crystal	symmetry	case	method	remark	calculated smallest valence-to-conduction band gap at the same k-point [eV]	experiment
Mg3PbSe4	P-43m	-	GW (G0W0 from PBE)	-	2.706	-
wurtzite zinc telluride	P63mc, No. 186	biaxially strained by -3.6% in the (0001) plane, cell otherwise fixed	HSE06@PBE	-	2.451	ZnTe (P63mc): band gap = 2.3 eV (nanostructure, micro-photoluminescence of single nanowires at room temperature)
cesium bromide (CsBr)	Fm-3m, No. 225	constrained to the CsI lattice	HSE06@PBE	-	5.129	unstrained CsBr (CsCl type, Pm-3m): band gap = 7.3 eV (mostly low-temperature values)
ZrSiC2	R3m, No. 160	uniaxial strain ∥ [0001]: +2.25%	PBEsol	-	0.908	-
GaBAs2	P-4m2, No. 115	uniaxial strain ∥ [110]: -1.2%	SCAN	-	0.857	-
2H-silicon carbide	-	under an applied pressure of 1.5 GPa	HSE03	-	4.843	SiC (3C, F-43m) at ambient pressure: smallest direct gap = 6.0 eV (298 K)
phase III potassium nitrate	-	under an applied pressure of 4 GPa	GW (G0W0 from PBE)	-	6.855	-
Si2As2O	Cmc21	-	revPBE	-	1.343	-
NaAsCO	R3m, No. 160	-	PBE	doubtful: it relaxed to a cell whose proportions differ from the given one's by over 8%	2.882	-
rock-salt barium telluride	Fm-3m, No. 225	under biaxial strain of -2% in the (110) plane	PBEsol	-	1.674	-
lithium iodide (LiI)	Cmcm, No. 63	-	r2SCAN	-	4.926	LiI (Fm-3m): band gap = 5.9 eV
InAlN2	P3m1, No. 156	-	HSE06@PBE	-	2.037	Al0.5In0.5N (alloy, wurtzite, P63mc): optical gap = 2.56 eV (film, sputtered on sapphire, degenerate n-type 10^20-10^21 cm-3, Burstein-Moss shifted)
In2AlSb3	I-4m2, No. 119	constrained to the Ga2AlSb3 lattice	HSE06@PBE	-	1.564	-
SnSi3	P-4m2	+1.5% biaxial strain in the (001) plane	optB88-vdW	-	0.493	-
LiGaSi	F-43m, No. 216	-	AM05	-	1.326	-
zinc-blende boron nitride	-	under an applied pressure of 16 GPa	GW (G0W0 from PBEsol)	-	11.30	BN (hexagonal layered, P63/mmc): smallest direct gap = 6.36 eV (film, 300 K, photocurrent excitation spectroscopy)